{"formula": "AlB2-type NbB2", "sg": "P6/mmm", "experimental value": "formation enthalpy = -198 kJ/mol (298 K, calorimetry)", "xc": "PBE+D3", "E_form [eV per atom]": -0.8}
{"formula": "alpha-CdSO4", "sg": "Pmn21", "experimental value": "formation enthalpy = -933.2 kJ/mol (powder, standard thermochemical table)", "xc": "GGA-PBE", "E_form [eV per atom]": -1.3}
{"formula": "BaO11V6", "sg": "P63/mmc", "xc": "PBE+U", "E_form [eV per atom]": -2.6}
{"formula": "1T-vanadium diselenide", "sg": "P-3m1", "xc": "r2SCAN+D4", "E_form [eV per atom]": -0.8}
{"formula": "ferroelectric lithium niobate", "sg": "R3c", "experimental value": "formation enthalpy = -1365.2 kJ/mol (hexagonal, 298 K)", "xc": "PBE0", "E_form [eV per atom]": -2.7}
{"formula": "AuIn2", "sg": "Fm-3m", "experimental value": "formation enthalpy = -18 kcal/mol, or -0.26 eV/atom (298.15 K)", "xc": "revPBE+D3", "E_form [eV per atom]": -0.2}
{"formula": "B8Ce15N25", "sg": "R-3c", "xc": "revPBE+D3", "E_form [eV per atom]": -1.4}
{"formula": "osmium digermanide", "sg": "C2/m", "xc": "BLYP", "E_form [eV per atom]": 0.1}
{"formula": "rock-salt barium telluride", "experimental value": "formation enthalpy = -266 kJ/mol (NaCl type (B1), 298 K)", "xc": "revPBE+D3", "E_form [eV per atom]": -1.8}
{"formula": "Si-wadeite (potassium tetrasilicate)", "experimental value": "K2Si4O9 (P-1): formation enthalpy = -4310 kJ/mol (298 K, thermochemical tables)", "xc": "revPBE+D3", "E_form [eV per atom]": -2.6}
{"formula": "hemimorphite (Zn4Si2O7(OH)2·H2O)", "experimental value": "formation enthalpy = -3865 kJ/mol for Zn4Si2H4O10 (298.15 K, melt solution calorimetry)", "xc": "vdW-DF3-opt2", "E_form [eV per atom]": -1.8}
{"formula": "cobalt(II,III) oxide", "sg": "Fd-3m", "experimental value": "formation enthalpy = -892 kJ/mol (298 K, thermochemical tables)", "xc": "revPBE+D3", "remark": "D3 may have made this false", "E_form [eV per atom]": -0.9}
{"formula": "CsCl-type GdRh", "experimental value": "formation enthalpy = -144.8 kJ/mol (powder, direct synthesis calorimetry)", "xc": "r²SCAN", "E_form [eV per atom]": -0.8}
{"formula": "Heusler Ni2VSn", "sg": "Fm-3m", "xc": "AM05", "E_form [eV per atom]": -0.2}
{"formula": "rock-salt lanthanum monosulfide", "experimental value": "formation enthalpy = -109 kcal/mol (298 K)", "xc": "r²SCAN", "E_form [eV per atom]": -2.4}
{"formula": "dwornikite (NiSO4·H2O)", "xc": "r²SCAN", "E_form [eV per atom]": -1.3}
{"formula": "Cu3Au-type Pt3Sc", "experimental value": "formation enthalpy = -380 kJ/mol, or -0.98 eV/atom", "xc": "SCAN", "E_form [eV per atom]": -1.2}
{"formula": "scheelite-type SrMoO4", "sg": "I41/a", "experimental value": "formation enthalpy = -1548 kJ/mol (powder, 298.15 K, solution calorimetry)", "xc": "vdW-DF3-opt2", "E_form [eV per atom]": -2.8}
{"formula": "rutile ruthenium dioxide", "experimental value": "formation enthalpy = -305.1 kJ/mol (298 K, Kubaschewski thermochemical tables)", "xc": "r2SCAN+D4", "E_form [eV per atom]": -1.2}
{"formula": "NaAsS2", "sg": "P21/c", "xc": "MS2", "E_form [eV per atom]": -0.7}
{"formula": "monoclinic gallium(III) sulfide", "sg": "Cc", "experimental value": "formation enthalpy = -516.3 kJ/mol, or -1.07 eV/atom (298 K)", "xc": "r2SCAN-L", "E_form [eV per atom]": -0.8}
{"formula": "L12 ErPt3", "experimental value": "formation enthalpy = -374.4 kJ/mol, or -0.9701 eV/atom (powder, direct synthesis calorimetry)", "xc": "SCAN", "E_form [eV per atom]": -1.2}
{"formula": "Heusler Co2GaV", "experimental value": "formation enthalpy = -113 kJ/mol (at 298 K, by direct synthesis calorimetry)", "xc": "rev-vdW-DF2", "E_form [eV per atom]": -0.3}
{"formula": "orthorhombic potassium cyanide", "sg": "Pmmn", "experimental value": "KCN (Fm-3m): formation enthalpy = -113 kJ/mol (298 K)", "xc": "HSEsol", "E_form [eV per atom]": -0.3}
{"formula": "BaGa4Se7", "sg": "Pc", "xc": "r2SCANh", "E_form [eV per atom]": -1.1}
{"formula": "YbB6", "sg": "Pm-3m", "xc": "rev-vdW-DF2", "E_form [eV per atom]": -0.4}
{"formula": "Cs5P5Se12", "sg": "P-4", "xc": "revPBE", "E_form [eV per atom]": -0.6}
{"formula": "thio-LISICON Li4GeS4", "xc": "revPBE+D3", "E_form [eV per atom]": -1.2}
{"formula": "rhombohedral TiF3", "sg": "R-3c", "experimental value": "formation enthalpy = -1435.5 kJ/mol (298.15 K)", "xc": "vdW-DF2", "E_form [eV per atom]": -3.6}
{"formula": "Ag3CuS2", "sg": "I41/amd", "xc": "revTPSS", "E_form [eV per atom]": 0.0}
{"formula": "HfPtSn", "sg": "F-43m", "xc": "GGA-PBE", "E_form [eV per atom]": -1.0}
{"formula": "B3 beryllium telluride", "xc": "optB86b-vdW", "E_form [eV per atom]": -0.4}